Calculated properties

| crystal | symmetry | system | method | remark | result | measured |
|---|---|---|---|---|---|---|
| trigonal gallium monoselenide (GaSe) | P-3m1 | - | r2SCAN+D4 | - | density 4.99 g/cm³ | GaSe (hexagonal (lamellar)): density 5.01 g/cm³ |
| trigonal K2Lu3Zn6Ge4 | P-3m1 | - | GGA-PBEsol | - | net moment 0.00 μB per atom | - |
| monoclinic Ca3La2YO3(BO3)3 | C2 | - | r²SCAN | - | net moment 0.00 μB per atom | - |
| tetragonal cesium tetraperoxotantalate(V) (Cs3Ta(O2)4) | I-42m | - | r²SCAN | without LO-TO splitting | top optical phonon 898 cm⁻¹ | highest zone-centre phonon 830 cm⁻¹ (powder, room-temperature Raman) |
| LaO(IO3) | Cc | - | HSE | - | calculated band gap 3.32 eV | - |
| cubic RbInH4 | F-43m | - | r²SCAN | - | calculated band gap 4.64 eV | - |
| rhombohedral Na2Au3Si | R-3m | - | anisotropic Eliashberg theory in PBEsol | - | superconducting temperature by anisotropic Eliashberg theory 0.9 K | - |
| antiperovskite Sr3SnO | - | - | PET-OMAD, quasi-harmonic to first order, on a structure that the potential relaxed and DFT didn't | - | mean linear thermal expansion at 300 K by a learned potential 19.2 10⁻⁶/K; mean Grüneisen parameter at 300 K by a learned potential 1.73; thermal pressure coefficient at 300 K by a learned potential 2.58 MPa/K; thermal expansion along a at 300 K by a learned potential 19.2 10⁻⁶/K; thermal expansion along b at 300 K by a learned potential 19.2 10⁻⁶/K; thermal expansion along c at 300 K by a learned potential 19.2 10⁻⁶/K | - |
| PbGeS3 | P21 | - | r²SCAN | - | electronic permittivity 6.89 | - |
| cubic zirconium pyrovanadate (ZrV2O7) | Pa-3 | - | HSE | - | energy of formation -2.80 eV per atom | - |
| CaLaIn2 | I4/mmm | - | r²SCAN | - | density 5.74 g/cm³; cohesive energy 3.32 eV/atom; states at Fermi level 0.372 per eV per atom | - |
| cubic PdSiAs | P213 | - | r²SCAN | - | energy of formation -0.17 eV per atom | - |
| rhombohedral Sr2GaSbO6 | R3 | - | HSE | - | net moment 0.00 μB per atom | - |
| SrAu2Al2 | P4/nmm | - | r2SCAN+rVV10 | - | field gradient Vzz at Al -0.44 10²¹ V/m²; asymmetry η of the gradient at Al 0.00; frequency of ²⁷Al's highest NQR line 0.46 MHz | - |
| orthorhombic SrPdAl2 | Cmcm | - | r²SCAN | - | net moment 0.00 μB per atom | - |
| monoclinic calcium diiodide (CaI2) | C2/m | - | r2SCAN+rVV10 | - | volume 41.1 Å³ per atom | - |
| TbSiBO5 | P31 | - | r²SCAN | - | density 5.48 g/cm³; energy above competing phases 12 meV/atom | - |
| ScPtSi | Pnma | - | GGA-PBE | - | lowest plasma frequency of any direction 2.84 eV; highest plasma frequency of any direction 4.78 eV; root-mean-square Fermi velocity 4.66 10⁵ m/s; resistivity times mean free path 17.9 10⁻¹⁶ Ω m²; resistivity times mean free path, along the best axis 10.4 10⁻¹⁶ Ω m²; resistivity times mean free path, along the worst axis 33.4 10⁻¹⁶ Ω m² | - |
| CaCoSi | P4/nmm | - | PBEsol with the coupling to phonons | - | Sommerfeld coefficient γ 6.57 mJ/(mol K²) | - |
| rhombohedral Bi2SeS2 | R-3m | - | r2SCAN+D4 | - | volume 27.4 Å³ per atom | - |
| monoclinic AgMgF5 | C2/c | - | an independent-particle absorption spectrum (r2SCAN, shifted to HSE06's gap) | - | birefringence at 589 nm 0.484; refractive index at 589 nm 1.80; calculated height of the onset of absorption above the band gap 0.10 eV | - |
| rhombohedral Na3VO3S | R3c | - | r2SCAN+rVV10 | - | energy of formation -2.11 eV per atom | - |
| trigonal Y2AgI2 | P-3m1 | wavelength: 1550, thickness: 10 | GGA-PBE | - | least plasma energy over polarisations 0.16 eV; width of the clear window above the lowest plasmon 0.00 eV; reflectance at 1550 nm 53 %; plasmonic quality −ε1/ε2 at 1550 nm 0.09; lightness L* 56; redness a* 4 | - |
| trigonal YIn2AsSe3 | P3m1 | - | HSE06+D3 | - | energy of formation -1.06 eV per atom | - |